First-principles data

PBEsol run on Ga2AlP3 (P3m1) finished: mean atomic volume = 20 Å3/atom
MACE-MPA-0 (machine-learned potential) run on La2ScAlO6 (Fm-3m) finished: mean atomic volume = 12 Å3/atom
AM05 run on Ga5P4As (Cm) finished: mean atomic volume = 21 Å3/atom
PBE+D3(BJ) run on Zr2SSe3 (P-3m1), P-3m1 order with 25% unlike pairs finished: mean atomic volume = 24 Å3/atom
SevenNet-0 (machine-learned potential) run on Mg2ZrGeO6 (R3) finished: mean atomic volume = 11 Å3/atom
PBE run on B2 PdMn (Pm-3m) (remark: not the ground state) finished: mean atomic volume = 15 Å3/atom [measured: volume 15.63 Å³/atom (diffraction)]
r2SCAN run on LiBiSn2O6 (P4/mmm) finished: mean atomic volume = 13 Å3/atom
vdW-DF2 run on Ba2LaCo3O7 (Pmmm) finished: mean atomic volume = 15 Å3/atom
PBEsol run on BaAl2ZrO6 (P21/m) finished: mean atomic volume = 14 Å3/atom
EAM (force field) run on Fe5Pt2Ni4Ag (Pmm2) finished: mean atomic volume = 12 Å3/atom
MACE-MPA-0 (machine-learned potential) run on breithauptite (NiSb) (P63/mmc), +2% biaxial strain in the (0001) plane finished: mean atomic volume = 18 Å3/atom [measured: unstrained NiSb (P63/mmc): volume 17.22 Å³/atom (diffraction)]
rigid-ion Morse (force field) run on GeSi2O6 (C2) finished: mean atomic volume = 14 Å3/atom